Computed values

HSE06 hybrid DFT gives BaCuIn5 (space group P4/mmm) a volume of 26.8 Å³ per atom.
HSE06 hybrid DFT predicts that Ge4Si3Ta (space group Pm, No. 6) has a volume of 22.7 Å³ per atom.
r2SCAN+rVV10 gives Hg2SeTe (space group R3m) (remark: doubtful) a volume of 25.9 Å³ per atom.
DFT (PBEsol) predicts that BiOSe (space group I4/mmm, No. 139) (uniaxially strained by -1% along [001]) has an energy relative to the unstrained cell of 0.704 meV/atom and a uniaxial stress, positive in tension of -0.983 GPa.
PBEsol+DMFT predicts that AlNi4PZn (space group P4/mmm, No. 123) has a theoretical band gap of 0.00 eV.
DFT-LDA predicts that O2P (space group Im-3, No. 204) has a lowest optical phonon at the zone centre (negative if imaginary) of 18.81 cm⁻¹.
HISS predicts that CHfMo3N3 (space group P4mm, No. 99) has a theoretical band gap of 0.00 eV.
DFT (PBEsol) gives MgN2Si (space group P3m1, No. 156) a shear modulus (Hill average) of 82.43 GPa, a Young's modulus (Hill average) of 210.8 GPa, an elastic constant C11 of 297.9 GPa, an elastic constant C12 of 110.7 GPa and an elastic constant C13 of 71.66 GPa. When MgN2Si (Pna21) is measured, the shear modulus is 113 GPa (powder) and the Young's modulus is 281 GPa (powder).
HSE06 hybrid DFT predicts that GeHgLi2Te4 (space group I-42m, No. 121) has a volume of 31.0 Å³ per atom.
PET-OMAD-S (machine-learned potential) predicts that As2In5P2Sb (space group Imm2, No. 44) has a volume of 28.2 Å³ per atom.
DFT (PBEsol) predicts that Pd2Si2Sr (space group I4/mmm, No. 139) has a resistivity at 300 K of 22.1 μΩ cm.
MACE-MPA-0 (machine-learned potential) gives Y3CuAl3Sn2 (space group P-62m) a bulk modulus of 70 GPa.
B3PW91 gives Ge4SSeTe2 (space group R-3m, No. 166) (under 1.5 GPa pressure) a theoretical smallest direct gap of 0.700 eV.
PET-MAD-S 1.6 (machine-learned potential) predicts that Rb2SnF2Cl4 (space group C2/m) (on the lattice of Rb2GeF2Cl4) has a lowest optical phonon at the zone centre (negative if imaginary) of -42.30 cm⁻¹.
PBEsol+DMFT predicts that CuAl2-type FeGe2 (ε_biax = +1.6% in the (110) plane) has a largest lasting moment of a d shell in the paramagnet of 0.968 μB, a largest instantaneous moment of a d shell of 1.927 μB and a mass enhancement of the quasiparticles of 2.640.
r2SCAN meta-GGA predicts that Be3CdS3Se (space group R3m) (on the lattice of Be3ZnS3Se) has a mean distance to the nearest neighbour of 2.121 Å and a mean distance from the Cd site to its 4 nearest neighbours of 2.482 Å.
DFT (PBEsol) gives Ir2Li3Pd (space group Cmmm, No. 65) (at the lattice parameters of Ir2PdZn3) (remark: without LO-TO splitting) a top optical phonon of 498 cm⁻¹.
r2SCAN meta-GGA predicts that BeHgZnTe3 (space group Imm2) (remark: without LO-TO splitting) has a top optical phonon of 439 cm⁻¹.
DFT (PBEsol) gives Hf2MgRh (space group P4mm, No. 99) (under 6 GPa pressure) a lowest optical phonon at the zone centre (negative if imaginary) of 123.2 cm⁻¹.
r2SCAN meta-GGA predicts that ScZrSi2P2 (space group P4mm) (on the lattice of ScZrSi2As2) (remark: doubtful) has a density of states within about 0.2 eV of the Fermi level of 0.484 states/eV per atom.
r2SCAN meta-GGA predicts that BrF3Sn2 (space group Cmcm, No. 63) (at the lattice parameters of Sn2F3I) has a lowest optical phonon at the zone centre (negative if imaginary) of -62.89 cm⁻¹, a mean electronic relative permittivity of 3.723 and a long-wavelength refractive index (mean over directions) of 1.929.
r2SCAN meta-GGA gives RuPSe (space group P21/c) (at 6 GPa) a volume of 15.9 Å³ per atom.
HSE06 hybrid DFT predicts that Be2SSe (space group P-4m2, No. 115) has a theoretical band gap of 3.40 eV.
HSE06 hybrid DFT predicts that Cd2S2SnTe (space group P3m1, No. 156) has an energy of formation of -0.45 eV per atom.
r2SCAN meta-GGA gives NaSe4TeTl (space group Cm, No. 8) (remark: doubtful) a mean electronic relative permittivity of 10.76 and a long-wavelength refractive index (mean over directions) of 3.280.
PET-MAD-S 1.6 (machine-learned potential) predicts that Al6TaV (space group P4/mmm, No. 123) has a bulk modulus of 130 GPa.
HSE06 hybrid DFT gives ZnZr3 (space group I4/mmm, No. 139) a density of states within about 0.2 eV of the Fermi level of 0.543 states/eV per atom and a mean Fermi velocity of 3.615 10⁵ m/s.
rev-vdW-DF2 predicts that bcc Li (uniaxially strained by +1.2% along [001]) has a volume of 20.1 Å³ per atom. In the lab, unstrained Li (Im-3m) shows a volume of 21.61 Å³/atom (293 K, diffraction).
PET-MAD-S 1.6 (machine-learned potential) gives AuH2Rb (space group R-3m, No. 166) (remark: doubtful: it relaxed to a cell whose proportions differ from the given one's by over 8%) a shear modulus (Hill average) of 5.19 GPa, a Young's modulus (Hill average) of 13.57 GPa, an elastic constant C11 of 24.84 GPa, an elastic constant C12 of 4.62 GPa, an elastic constant C13 of 10.45 GPa and an elastic constant C33 of 11.00 GPa.
HISS predicts that TiHfGaAl (space group Pmmm) (on the lattice of TiNbGaAl) has a lowest optical phonon at the zone centre (negative if imaginary) of 172.8 cm⁻¹.
HSE06 hybrid DFT gives TaFeIrAl (space group F-43m) a bulk modulus of 235 GPa.
r2SCAN meta-GGA gives DyCoSi3 (space group I4mm) (on the lattice of DyIrSi3) a theoretical band gap of 0.00 eV.